{"formula": "Hg2Cd2S3Se", "sg": "No. 156", "xc": "HSE06 hybrid DFT", "computed band gap Eg [eV]": 0.91}
{"formula": "CaZn3Se3Te", "sg": "No. 160", "xc": "r2SCAN meta-GGA", "formation energy from the elements [eV atom⁻¹]": -0.99}
{"formula": "ordered CaAs0.25P2.75", "sg": "No. 1", "case": "+2% biaxial strain in the (100) plane", "xc": "DFT (PBEsol)", "remark": "doubtful", "ε∞ (isotropic average)": 12.05, "static refractive index n(0) averaged over directions": 3.472}
{"formula": "KZn2BO3Cl2", "sg": "No. 155", "case": "+1.5% biaxial strain in the (0001) plane", "xc": "PBE0", "cell volume per atom [Å^3/atom]": 21.4}
{"formula": "gallium tantalate", "sg": "No. 12", "xc": "GW (G0W0 from r²SCAN)", "computed band gap Eg [eV]": 6.24, "experiment": "GaTaO4 (P2/c): band gap = 4.61 eV (powder, diffuse reflectance)"}
{"formula": "LuTi2Al4", "sg": "No. 139", "xc": "PET-OMAD-S (machine-learned potential)", "cell volume per atom [Å^3/atom]": 17.5}
{"formula": "Mg3TaRh4", "sg": "R-3m", "xc": "DFT (PBEsol)", "electronic density of states near the Fermi level (within about 0.2 eV) [states/eV per atom]": 0.283, "Hill shear modulus [GPa]": 80.12, "E_Hill [GPa]": 205.7, "single-crystal elastic constant C11 [GPa]": 273.8, "single-crystal elastic constant C12 [GPa]": 110.8, "single-crystal elastic constant C13 [GPa]": 93.31}
{"formula": "ordered Ga0.2Al0.8N", "sg": "No. 160", "xc": "PET-OMat-S (machine-learned potential)", "formation energy from the elements [eV atom⁻¹]": -1.26}
{"formula": "ordered Sc0.5Ga0.5N", "sg": "No. 12", "xc": "r2SCAN meta-GGA", "density ρ [g cm⁻³]": 5.627, "average nearest-neighbor distance [Å]": 2.139, "unit cell dimension a [Å]": 10.26, "b lattice parameter [Å]": 3.100, "c-axis lattice parameter [Å]": 5.362, "β (conventional cell) [°]": 99.07}
{"formula": "Y6AlGaN2", "sg": "No. 225", "xc": "DFT (PBEsol)", "min. optical phonon freq. at Γ (imag. as negative) [cm^-1]": 46.47}
{"formula": "ordered Hf2.5Zr0.5As4", "sg": "No. 82", "xc": "HSE06 hybrid DFT", "formation energy from the elements [eV atom⁻¹]": -0.96}
{"formula": "chalcopyrite CuGaSe2", "sg": "I-42d", "xc": "SCAN", "computed band gap Eg [eV]": 0.47, "experiment": "band gap = 1.7 eV (chalcopyrite)"}
{"formula": "RbGeSbBr6", "sg": "No. 149", "xc": "SevenNet-l3i5 (machine-learned potential)", "compression modulus [GPa]": 10}
{"formula": "V2Al", "sg": "I4/mmm", "xc": "PET-OMAD-S (machine-learned potential)", "cell volume per atom [Å^3/atom]": 13.9}
{"formula": "Sn2Ge5C", "sg": "Cmm2", "case": "-0.8% biaxial strain in the (100) plane", "xc": "DFT (PBEsol)", "cell volume per atom [Å^3/atom]": 22.1}
{"formula": "LaIr", "sg": "No. 194", "xc": "DFT (PBEsol)", "in-plane ρ0 × λ (⊥ c) [10⁻¹⁶ Ω m²]": 26.68, "product of resistivity and electron mean free path along the c direction [10⁻¹⁶ Ω m²]": 23.01}